Calculated properties

Task: estimate the HSE06@PBE result for a free-standing 2D crystal of ordered AlSe₀.₅S₀.₅.
Answer: theoretical minimum vertical band gap 3.523 eV

Task: estimate the HSE06@PBE result for Zn2SSe in P-4m2.
Answer: theoretical minimum vertical band gap 2.744 eV

Task: estimate the hybrid DFT (HSE06) result for SrCdF₄ in P4/mmm.
Answer: theoretical minimum vertical band gap 6.434 eV

Task: estimate the DFT (PBE) result for InGaScAlO₆ in Cm (+2.4% biaxial strain in the (001) plane, other dimensions held).
Answer: theoretical minimum vertical band gap 2.601 eV

Measurements on CsSnI2Br (alloy, Pm-3m) find a band gap of 1.37 eV (film, optical absorption onset).
Q: What does DFT (PBEsol) give for CsSnI₂Br perovskite in P4/mmm (remark: doubtful: the gap is so narrow that the bands may be crossed or inverted)?
A: The theoretical minimum vertical band gap is 0.109 eV.

In experiments on BaSrTi2O6 (alloy, Pm-3m), the smallest direct gap is 3.96 eV (film, optical transmittance).
Task: estimate the DFT (PBEsol) result for BaSrTi₂O₆ (BST 50/50) in Amm2.
Answer: theoretical minimum vertical band gap 2.272 eV

Q: What does DFT (PBE) give for Sr₂TiSnO₆ in P4/mmm (at 4 GPa)?
A: The theoretical minimum vertical band gap is 3.102 eV.

Q: What does DFT (PBEsol) give for CdHfO₃ (cadmium hafnate) in R32?
A: The theoretical minimum vertical band gap is 2.405 eV.

Task: estimate the hybrid DFT (HSE06) result for Sc8InGaAl2N12 in P-1 (-3% biaxial strain in the (001) plane).
Answer: theoretical minimum vertical band gap 1.759 eV

Q: What does hybrid DFT (HSE06) give for LiCuS₂ in Pnnm (-1.5% biaxial strain in the (010) plane)?
A: The theoretical minimum vertical band gap is 1.779 eV.

Task: estimate the DFT (PBEsol) result for ZnP₄ (zinc tetraphosphide) in P4₁2₁2 (-2.4% uniaxial strain along [100]).
Answer: theoretical minimum vertical band gap 0.805 eV

Task: estimate the GW (G0W0@PBEsol) result for ordered Cd₀.₅Zn₀.₅S in P3m1 (remark: doubtful: differences from other cells or methods may come from unequal k-meshes, smearings or other settings).
Answer: theoretical minimum vertical band gap 2.377 eV

Task: estimate the WC result for Zn₃S₂Se in P3m1 (-1% biaxial strain in the (0001) plane).
Answer: theoretical minimum vertical band gap 1.680 eV

Task: estimate the PBE0 result for Cs2TiF6 in P-3m1 (+1.5% biaxial strain in the (0001) plane, other dimensions held).
Answer: theoretical minimum vertical band gap 7.950 eV

Task: estimate the hybrid DFT (HSE06) result for YIn₂Cu₃O₆ in C2/m (+2.4% uniaxial strain along [001]).
Answer: theoretical minimum vertical band gap 2.331 eV

As measured, Si3N4 (cubic spinel, Fd-3m) has a band gap of 4.8 eV (powder, soft X-ray absorption and emission spectroscopy).
Task: estimate the PBE+D3 result for β-trisilicon tetranitride (started as P63).
Answer: theoretical minimum vertical band gap 4.451 eV

Experiment gives Ga2S3 (Cc) a band gap of 3.05 eV (monoclinic, single crystal, 300 K, thermoreflectance).
Task: estimate the HSE06@PBE result for monoclinic gallium sesquisulfide.
Answer: theoretical minimum vertical band gap 2.945 eV

Q: What does HSE06@PBE give for Na₂PtC₂ in P3̄m1?
A: The theoretical minimum vertical band gap is 1.067 eV.

Experiment gives unstrained C (diamond, Fd-3m) a smallest direct gap of 7.3 eV (298 K).
Task: estimate the GW (G0W0@PBE) result for C in Fd-3m (+4.5% uniaxial strain along [001]).
Answer: theoretical minimum vertical band gap 6.852 eV

Q: What does HSE06@PBE give for HfZrSnS₆ in P3m1 (+2.25% biaxial strain in the (0001) plane)?
A: The theoretical minimum vertical band gap is 2.526 eV.

Q: What does HSE06@PBE give for AlB5As6 in P-6m2?
A: The theoretical minimum vertical band gap is 1.054 eV.

Task: estimate the DFT (PBEsol) result for ordered Hf₀.₅Zr₀.₅O₂ in Cmmm.
Answer: theoretical minimum vertical band gap 3.656 eV

Q: What does PBE+D3 give for Cd₃Sn₃SSe₅ in P3m1?
A: The theoretical minimum vertical band gap is 1.008 eV.

In experiments on SnO2 (P42/mnm), the band gap is 3.7 eV (n-type).
Q: What does GLLB-SC give for SnO₂ (stannic oxide) in P4₂/mnm (on the lattice of TiO2)?
A: The theoretical minimum vertical band gap is 5.457 eV.